Calculated properties

Calculations on UMgPd6 (space group P4/mmm) with r2SCAN yield a calculated VBM–CBM gap of 0.00 eV.

With HSE06, we obtain for Sn11CrPb4Te16 (space group I4/mmm) a calculated VBM–CBM gap of 0.00 eV.

With r2SCAN+rVV10, we obtain for Sc4BiTe3 (space group I4/mmm) a calculated VBM–CBM gap of 0.00 eV.

With HSE06, we obtain for tristrontium aluminate (Sr3Al2O6) (space group R-3) a calculated VBM–CBM gap of 4.91 eV. Experimentally, Sr3Al2O6 (Pa-3) has a band gap of 6.3 eV.

Calculations on SnZnF4 (space group P-1) with HSE06 yield a calculated VBM–CBM gap of 4.11 eV.

Calculations on ordered Mg0.75Hg0.25Te (space group P-43m) with DD-RSH-CAM with spin-orbit coupling yield a calculated VBM–CBM gap of 2.23 eV.

Calculations on face-centered cubic thorium with r2SCAN yield a calculated VBM–CBM gap of 0.00 eV. As measured, it has a band gap of 0 eV (a metal, no gap).

Calculations on samarium zirconate (Sm2Zr2O7) (space group Fd-3m) with an optimally tuned hybrid (remark: 4f levels left out) yield a calculated VBM–CBM gap of 5.50 eV.

With DD-r2SCANH with spin-orbit coupling, we obtain for Bi2BaO4 (space group C2/m) a calculated VBM–CBM gap of 4.29 eV.

With HSE06+D3, we obtain for LaGaTe2 (space group P21/m) a calculated VBM–CBM gap of 1.42 eV.

Calculations on Rb2InGe4As7 (space group Cm) with HSE06 yield a calculated VBM–CBM gap of 0.00 eV.

With r2SCAN, we obtain for Sc5Ge3 (space group P6_3/mcm) (spin-unpolarized) a calculated VBM–CBM gap of 0.00 eV.